{"compound": "1T-zirconium disulphide", "system": "(0001) surface plane", "method": "r2SCAN+D4", "ionization potential [eV]": 6.77, "lab value": "ZrS2 (P-3m1): ionisation energy = 6.9 eV (single crystal, (001) face, photoemission threshold)"}